[mBEEF] In2Al5As4P3 (R3m), +0.5% biaxial strain in the (0001) plane: calculated electronic band gap = 1.5 eV
[MS1] orthorhombic Ga4PAs2Sb (Pmm2): calculated electronic band gap = 0.4 eV
[HSE12s] orthorhombic TiSc2S4 (Cmmm): calculated electronic band gap = 0.0 eV
[hybrid DFT (HSE06)] In3Ga5Sb8 (I-4m2): calculated electronic band gap = 0.4 eV
[hybrid DFT (HSE06)] trigonal ordered TiTa0.5Nb1.5 (P3m1): calculated electronic band gap = 0.0 eV
[PBEsol+D3(BJ)] monoclinic MgBaB2O5 (C2), biaxial ε_∥ = +1%, (100) plane: calculated electronic band gap = 4.3 eV
[DFT (r2SCAN)] tetragonal ordered In0.5Ga0.5Te (I4/mcm), -1.5% strain along [100], no Poisson relaxation: calculated electronic band gap = 0.0 eV
[hybrid DFT (HSE06)] trigonal Zn2MgSe3 (P3m1): calculated electronic band gap = 2.6 eV
[DFT (PBEsol)] AgAlSe2 (R-3m) (remark: doubtful: the gap is so narrow that the bands may be crossed or inverted): calculated electronic band gap = 0.0 eV; vs experiment: AgAlSe2 (chalcopyrite, I-42d): band gap 2.55 eV
[HSE06+D3(BJ)] Sb2SSeTe (P21/m): calculated electronic band gap = 0.2 eV
[SCAN] 9R-ZnS: calculated electronic band gap = 2.6 eV; vs experiment: ZnS (phase not stated): band gap 3.7 eV (bulk)
[DFT (PBEsol)] triclinic In2CdTeSSe2 (P1): calculated electronic band gap = 0.8 eV
[M05-2X] SrGa2SiN4 (I-42m): calculated electronic band gap = 5.7 eV
[r2SCAN+rVV10] orthorhombic Ga2RhIn3 (Immm): calculated electronic band gap = 0.0 eV
[HISS+SOC] Ag3SbTe3 (R3c): calculated electronic band gap = 1.3 eV
[hybrid DFT (HSE06)] NaBaAgSnSe4 (I-4): calculated electronic band gap = 1.7 eV
[hybrid DFT (HSE06)] YInO3 (Pnma), -0.8% biaxial strain in the (010) plane: calculated electronic band gap = 4.3 eV; vs experiment: unstrained YInO3 (P63cm): band gap 3.8 eV (powder, diffuse reflectance edge)
[hybrid DFT (HSE06)] orthorhombic PbSr3O4 (Amm2): calculated electronic band gap = 2.7 eV
[HSE06+D3(BJ)] Ti4S5Te3 (P3m1), +2.4% uniaxial strain along [11-20]: calculated electronic band gap = 0.0 eV
[DFT (r2SCAN)] tetragonal Al2Ta (P4/mmm): calculated electronic band gap = 0.0 eV
[HSE06+D3(BJ)] triclinic CuO2F6 (P-1), under 1 GPa: calculated electronic band gap = 2.5 eV
[HISS] orthorhombic NbBiO4 (Cmc2_1), ε_[010] = +1.5%, uniaxial: calculated electronic band gap = 4.3 eV; vs experiment: unstrained NbBiO4 (phase not stated): band gap 2.6 eV
[hybrid DFT (HSE06)] rhombohedral Ga3Co4Mn (R-3m), biaxial ε_∥ = -1.2%, (0001) plane: calculated electronic band gap = 0.0 eV
[PBEsol+D3] monoclinic KHS (P2_1/m), +2.4% (001) biaxial strain, out-of-plane dimension fixed: calculated electronic band gap = 3.2 eV
[hybrid DFT (HSE06)] trigonal VZrCSi (P-3m1), lattice parameters set to TiVCSi values: calculated electronic band gap = 0.0 eV
[optB88-vdW] hexagonal Zn4PdSr (P-6m2): calculated electronic band gap = 0.0 eV
[DFT (LDA)] trigonal Al2VTi5C4 (P3m1): calculated electronic band gap = 0.0 eV
[DFT (LDA)] KTaO3 (Pm-3m), -2% uniaxial strain along [111]: calculated electronic band gap = 2.1 eV; vs experiment: KTaO3 (Pm-3m): band gap 3.5 eV (n-type)
[hybrid DFT (HSE06)] CdPbSSe (P3m1), on the lattice of CdHgSSe: calculated electronic band gap = 1.0 eV
[HSEsol] monoclinic Ga5In2Sb4As3 (Cm): calculated electronic band gap = 0.6 eV
[SCAN] orthorhombic TaSi2 (Fddd), [100]–[001] shear strain: +6.75%: calculated electronic band gap = 0.0 eV; vs experiment: unstrained TaSi2 (P6422): band gap 0 eV (a metal, no gap)
[PBEsol+DMFT] orthorhombic Al5NbTi2 (Pmmm): calculated electronic band gap = 0.0 eV